DFT results

compound  space group  experiment  theory  result
BaBe(BF4)F3  P21  -  r²SCAN  computed lowest direct bandgap 9.14 eV
monoclinic KCu<sub>3</sub>O<sub>2</sub>  C2/c  -  HSE  computed lowest direct bandgap 2.77 eV
tetragonal MgAl<sub>2</sub>Te<sub>4</sub>  I-4  -  r2SCAN+rVV10  computed lowest direct bandgap 2.58 eV
K2ZnTe2  I4/mmm  K2ZnTe2 (Ibam): band gap = 3.0 eV (powder, optical)  HSE  computed lowest direct bandgap 2.71 eV
tetragonal BeGa<sub>2</sub>Te<sub>4</sub>  I-4  -  HSE  computed lowest direct bandgap 1.91 eV
trigonal Ba<sub>3</sub>Hf<sub>2</sub>SnO<sub>9</sub>  P-3m1  -  r2SCANh  computed lowest direct bandgap 6.02 eV; computed band gap with SOC 5.73 eV; ρ 7.98 g/cm3; energy relative to competing phases -1 meV per atom
orthorhombic CsCu<sub>2</sub>Cl<sub>3</sub>  Cmcm  CsCu2Cl3 (Cmcm): optical gap = 4.33 eV (film, 90 K, optical absorption)  HSE  computed lowest direct bandgap 3.70 eV
Ta2RuPtSn2  P-4m2  -  r²SCAN  computed lowest direct bandgap 1.22 eV